Calculated properties

Calculations on hexagonal NaS₇SiY₃ [P6₃, #173] with PBEsol ΔSCF, scaled to measurement yield an estimated position of the lowest-energy 4f–5d absorption of trivalent cerium of 2.80 eV. Calculations on KLiBaCaH6 [F-43m] with r2SCAN+U ΔSCF, scaled to measurement (remark: in a strongly distorted host) yield an estimated position of the lowest-energy 4f–5d absorption of trivalent cerium of 1.97 eV. With PBEsol ΔSCF, scaled to measurement, we obtain for Li4La2BeSiO8 [P-42m] an estimated position of the lowest-energy 4f–5d absorption of trivalent cerium of 3.07 eV. Calculations on Gd3O(CO3)3(OH) [R3] with PBEsol ΔSCF, scaled to measurement yield an estimated position of the lowest-energy 4f–5d absorption of trivalent cerium of 3.93 eV.